DFT results

Within DFT (r2SCAN), Rh3Te8 (space group R-3) is found to have an average volume per atom of 25 Å³/atom. Within DFT (r2SCAN), L12 Pt3Ga is found to have an average volume per atom of 15 Å³/atom. Measurements on Pt3Ga (P4/mbm) find a volume of 14.76 Å³/atom (diffraction). Within DFT (r2SCAN), Li2NiO3 (space group C2/m) is found to have an average volume per atom of 8 Å³/atom. orthorhombic yttrium hydride oxide (space group Pnma) was studied in r2SCAN+D4, where its average volume per atom equals 12 Å³/atom. Within DFT-PBE, BaAl2 (space group Imma) is found to have an average volume per atom of 27 Å³/atom. Within r2SCAN+rVV10, Ag2TeCl6 (space group P-31m) is found to have an average volume per atom of 25 Å³/atom. orthorhombic CaMg2F6 (space group Pnma) was studied in DFT (r2SCAN), where its average volume per atom equals 12 Å³/atom. trigonal tungsten sulfide selenide (space group P-3m1) was studied in r2SCAN+D4, where its average volume per atom equals 19 Å³/atom.